Simulation summary

InAlO3 (R3c) was studied in r2SCAN+D4 (remark: doubtful), where its directional harmonic mean hole mass ⟨1/m_h*⟩⁻¹ equals 2.789 m0.
ordered Sc0.5In0.5N (C2) was studied in LAK (remark: doubtful: it includes the strain energy of another functional's geometry), where its enthalpy of formation equals -0.99 eV per atom.
ordered Mg0.75Cd0.25O (Cm) was studied in PBEsol, where its average volume per atom equals 12.2 Å^3/atom.
YCrB3C (Pbam) was studied in PBE, where its largest local magnetic moment (spin contribution) equals 0.550 Bohr magnetons.
Within PBEsol, ScTiN2 (P4/mmm) is found to have a C13 of 117.2 GPa, a C33 of 529.4 GPa, a C44 of 186.6 GPa, a Voigt-Reuss-Hill Poisson ratio ν_VRH of 0.199, a v_L (polycrystal) of 10.13 km/s and an isotropic aggregate V_S of 6.207 km/s.
Within PBEsol, CaZrPd2Pb (Cmmm) (under an applied pressure of 3 GPa) is found to have a length of lattice vector a of 10.51 Å, a b of 10.94 Å, a cell parameter along the c axis of 3.476 Å, a crystallographic density D_x of 9.164 g/cm^3, a mean nearest-neighbour (NN) spacing of 2.775 Å and a shortest center-to-vertex distance in the Pb coordination polyhedron of 2.982 Å.
Within PBE, KCrSb4 (Pnma) is found to have a largest local magnetic moment (spin contribution) of 2.950 Bohr magnetons.
stannite Cu2HgSiTe4 (I-42m) (-1.2% biaxial strain in the (001) plane) was studied in PBEsol, where its length of lattice vector a equals 6.028 Å, its cell parameter along the c axis equals 11.95 Å, its crystallographic density D_x equals 6.626 g/cm^3, its mean nearest-neighbour (NN) spacing equals 2.571 Å, its shortest center-to-vertex distance in the Hg coordination polyhedron equals 2.811 Å and its maximum first-shell Hg–neighbour separation r_max equals 2.811 Å. In the lab, unstrained Cu2HgSiTe4 (stannite, I-42m) shows a = 6.092, c = 11.831 Å (300 K). In the lab, unstrained Cu2HgSiTe4 (tetragonal, I-42m) shows a density of 6.5416 g/cm³ (calculated from X-ray cell).
Within CHGNet 0.3.0 (machine-learned potential), Ta2TiC3 (P-3m1) ([0001] axis strained uniaxially by -1.2%) is found to have an average volume per atom of 10.9 Å^3/atom.
Si-XII was studied in LDA, where its average volume per atom equals 17.5 Å^3/atom. In the lab, Si (Fd-3m) shows a volume of 20.02 Å³/atom (diffraction).
ordered Si0.5Sn0.5 (P63mc) was studied in GFN1-xTB (tight binding), where its lowest zone-centre optic mode frequency (negative when imaginary) equals 25.03 cm-1.
ordered Mg2HfSi0.5Ge0.5N4 (P1) was studied in SevenNet-l3i5 (machine-learned potential), where its modulus of rigidity (Hill average) equals 60.18 GPa, its Young's modulus (Voigt–Reuss–Hill average) equals 158.0 GPa, its Voigt-Reuss-Hill Poisson ratio ν_VRH equals 0.313, its v_L (polycrystal) equals 6.437 km/s, its isotropic aggregate V_S equals 3.359 km/s and its Debye temperature Θ_D from the average sound velocity equals 476.1 K.
Within PBE, BaSrZrSnO6 (I-4) is found to have a length of lattice vector a of 5.863 Å, a cell parameter along the c axis of 8.386 Å, a crystallographic density D_x of 6.116 g/cm^3 and a mean nearest-neighbour (NN) spacing of 2.222 Å.
Al5BN6 (R3) ((0001) in-plane biaxial strain of +1%, no out-of-plane cell relaxation) was studied in PET-OMAD-S (machine-learned potential), where its E_strained − E_unstrained equals 3.316 meV atom⁻¹ and its ⟨σ_∥⟩ (tension positive) equals 5.333 GPa.
Within PBEsol, TaTiC2 (P-6m2) (under an applied pressure of 3 GPa) is found to have a length of lattice vector a of 3.092 Å, a cell parameter along the c axis of 5.009 Å, a crystallographic density D_x of 10.12 g/cm^3, a mean nearest-neighbour (NN) spacing of 2.170 Å and an average nearest-neighbor distance at the 6-coordinate Ti site of 2.159 Å.
ordered TiW0.5Mo0.5Al6 (I4/mmm) was studied in PET-MAD-S 1.6 (machine-learned potential), where its lowest zone-centre optic mode frequency (negative when imaginary) equals 91.03 cm-1.